Calculated properties

compound, space group, system, method, remark, result, experiment
Al4ZnMgO8, F-43m, -, GGA-PBEsol, doubtful: it includes the strain energy of another functional's geometry, ΔH_f -2.85 eV per atom, -
SnHf2O6, Immm, -, GGA-PBEsol, -, density ρ 9.769 g/cm³; nearest-neighbor distance averaged over all atoms 2.179 Å; unit-cell parameter a 3.539 Å; b 5.061 Å; cell length c 10.85 Å; avg. NN distance at the Sn site (8 neighbors) 2.193 Å, -
cubic perovskite SnCaO3, Pm-3m, pressurized to 2.5 GPa, rigid-ion Morse (force field), -, mean atomic volume 12.7 Å³/atom, SnCaO3 (Pm-3m) at ambient pressure: volume = 10.97 Å³/atom (diffraction)
NiMg12GeSi4, P-62m, -, GGA-PBE, -, unit-cell parameter a 7.256 Å; cell length c 7.608 Å, -
NbTaAg2O6, R3, under biaxial strain of +1% in the (0001) plane, HSE06@PBE, -, calculated band gap 3.92 eV, -
Al6CuRuMo, I4mm, -, PET-OMat-S (machine-learned potential), without LO-TO splitting, highest optical phonon frequency at Γ 336 1/cm, -
Sc3Ga2AlN6, P3m1, +3% biaxial strain in the (0001) plane, WC, -, hole eff. mass (directional harmonic avg.) 2.070 mₑ, -
FeMnSc2O6, R3, -, RPBE, -, net spin moment 0.10 μB per atom, -
Al3CuCo2Ru2, P2/m, under biaxial strain of +3% in the (001) plane, SevenNet-0 (machine-learned potential), -, mean atomic volume 13.0 Å³/atom, -
SnO, -, "two-dimensional structure, uniaxial strain of +0.5% parallel to the shortest primitive vector", r²SCAN, -, EA 2.36 eV, -
AuRbSe, Cmcm, shear strain of +4.5% between the [001] and [010] directions, GGA-PBEsol, doubtful: it relaxed to a cell whose proportions differ from the given one's by over 8%, elastic strain energy 3.310 meV/atom; shear stress component 0.767 GPa, -
InGa2P2As, Imm2, "ε_[100] = -0.8%, uniaxial", GGA-PBEsol, -, elastic strain energy 0.498 meV/atom; uniaxial stress (tension positive) -0.891 GPa, -